Q: What does DFT-HSE06 give for Sn2ZnMgAs4 [Pc, #7]?
A: The theoretical direct band gap is 0.979 eV.

Task: estimate the DFT-HSE06 result for Sc2NbZn [P4/mmm] (-2.4% biaxial strain in the (100) plane).
Answer: lowest optical phonon frequency at Γ (imaginary shown as negative) 135.6 cm^-1

Q: What does DFT-r2SCAN give for Cu2AgIr [P4/mmm, #123] (at 5 GPa)?
A: The unit-cell edge length a is 2.707 Å, the c-axis lattice parameter is 7.251 Å, the mass density is 13.35 g/cm3, the average nearest-neighbor distance is 2.612 Å, the shortest Cu–neighbor distance in the first coordination shell is 2.586 Å and the distance from copper to the furthest atom in its first coordination sphere is 2.707 Å.

Q: What does vdW-DF-C09 give for Al3PSb2 [I-4m2, #119] (-1% biaxial strain in the (110) plane)?
A: The energy difference ΔE with respect to the unstrained lattice is 1.508 meV/atom and the average in-plane stress (tensile positive) is -0.939 GPa.

Task: estimate the DFT-r2SCAN result for α-tin monosulfide (+2.4% biaxial strain in the (010) plane).
Answer: distance from sulfur to the furthest atom in its first coordination sphere 2.640 Å

Q: What does DFT-r2SCAN give for Sn3Cd3Se5Te [P3m1, #156] (on the lattice of Cd3Zn3Se5Te)?
A: The mean density of states in a window of roughly ±0.4 eV centred on EF is 0.298 states/eV per atom.

Task: estimate the DFT-HSE06 result for HfV3P2 [I4mm].
Answer: incompressibility 203 GPa

Task: estimate the DFT-HSE06 result for SnCs2ClBr5 [I4mm, #107].
Answer: lowest optical phonon frequency at Γ (imaginary shown as negative) 22.69 cm^-1

Task: estimate the HSE12s result for KRbCs2F4 [P2/m, #10].
Answer: atomic volume 24.0 Å^3/atom

Task: estimate the DFT-r2SCAN result for InCu4Re [F-43m, #216] (remark: without LO-TO splitting).
Answer: highest-frequency Γ mode without LO–TO splitting 358 cm^-1

Q: What does DFT-HSE06 give for AuCa2P [R3m, #160] (on the lattice of Ba2AuP)?
A: The theoretical band gap is 1.63 eV.

Task: estimate the DFT-r2SCAN result for Ga3CuPd2Mg3 [P-62m, #189].
Answer: mass density 6.467 g/cm3, average nearest-neighbor distance 2.647 Å, unit-cell edge length a 7.289 Å, c-axis lattice parameter 3.117 Å and Cu-site bond length averaged over the 9 nearest neighbours 2.639 Å

Task: estimate the DFT-HSE06 result for PbAgBaNaSe4 [I-4, #82].
Answer: atomic volume 30.0 Å^3/atom

Q: What does DFT-r2SCAN give for Cd2MgS3 [Immm, #71] (+1.5% shear strain between [010] and [001])?
A: The energy difference ΔE with respect to the unstrained lattice is 0.573 meV/atom and the shearing stress is 0.627 GPa.

Q: What does DFT-PBEsol give for B20 nickel monosilicide [P2_13, #198] (+2.4% uniaxial strain along [111])?
A: The theoretical band gap is 0.00 eV.
When unstrained NiSi (Pnma) is measured, the band gap is 0 eV (a metal, no gap).

Q: What does rVV10 give for SbF3 (antimony trifluoride) [Ama2, #40] (at 0.5 GPa)?
A: The theoretical direct band gap is 4.696 eV.

Q: What does DFT-PBEsol give for Mg2Ge2AsP3 [C2]?
A: The harmonic mean of the directional hole effective masses is 0.241 m_e, the GH is 28.75 GPa, the Hill-averaged Young's modulus is 75.21 GPa, the maximum phonon frequency at Γ (simulation cell) is 375.8 cm^-1, the mixing energy relative to MgGeP2 and MgGeAs2 in the I-42d structure is 1.919 meV/atom and the Poisson's ratio from the Hill-averaged bulk and shear moduli is 0.308.

Task: estimate the PET-OMat-S (machine-learned potential) result for HfGaAl2 [I4/mmm].
Answer: lowest optical phonon frequency at Γ (imaginary shown as negative) 80.23 cm^-1

Task: estimate the EAM (force field) result for L12 zirconium trialuminide (at 6 GPa).
Answer: atomic volume 17.2 Å^3/atom
Experiment gives ZrAl3 (I4/mmm) at ambient pressure a volume of 17.28 Å³/atom (diffraction).

Task: estimate the DFT-r2SCAN result for RhCoNb10 [C2/m, #12].
Answer: mean density of states in a window of roughly ±0.4 eV centred on EF 0.889 states/eV per atom and maximum phonon frequency at Γ (simulation cell) 249.5 cm^-1

Q: What does rev-vdW-DF2 give for Zr2InN [R-3m]?
A: The mean density of states in a window of roughly ±0.2 eV centred on EF is 0.439 states/eV per atom and the mean Fermi speed is 3.757 10⁵ m/s.

Q: What does DFT (LDA) give for PbLiSb [F-43m, #216]?
A: The heat of formation is -0.16 eV/atom.

Task: estimate the DFT-r2SCAN result for InGaAsSb [P3m1, #156] (+1.5% biaxial strain in the (11-20) plane, other dimensions held).
Answer: lowest optical phonon frequency at Γ (imaginary shown as negative) 28.04 cm^-1

Task: estimate the DFT-r2SCAN result for B2AsP [Cm, #8].
Answer: atomic volume 12.6 Å^3/atom

Task: estimate the DFT-PBEsol result for CdZnMg4Se6 [P1, #1].
Answer: ε(0) 8.2

Task: estimate the DFT-r2SCAN result for CuAl2-type iron digermanide (+2.4% biaxial strain in the (110) plane) (remark: without LO-TO splitting).
Answer: highest-frequency Γ mode without LO–TO splitting 267 cm^-1

Q: What does DFT-HSE06 give for Eu2PdPtGe6 [Amm2]?
A: The atomic volume is 20.3 Å^3/atom.

Q: What does rVV10 give for PtPd [C2/m, #12]?
A: The theoretical band gap is 0.00 eV.

Q: What does DFT-PBEsol give for Sn2Pd [Fm-3m, #225]?
A: The mean density of states in a window of roughly ±0.2 eV centred on EF is 0.383 states/eV per atom, the mean Fermi speed is 9.646 10⁵ m/s, the GH is 22.63 GPa, the Hill-averaged Young's modulus is 62.81 GPa, the C11 is 127.0 GPa and the C12 is 76.18 GPa.

Task: estimate the DFT-r2SCAN result for HfSn2GeN4 [Cm, #8] (remark: without LO-TO splitting).
Answer: highest-frequency Γ mode without LO–TO splitting 785 cm^-1

Task: estimate the DFT-r2SCAN result for NiIrTa [Imm2, #44].
Answer: atomic volume 14.2 Å^3/atom

Q: What does DFT-PBEsol give for PbRaSe2 [R-3m, #166] (remark: doubtful: two programs disagree under PBEsol)?
A: The harmonic mean of the directional hole effective masses is 0.512 m_e.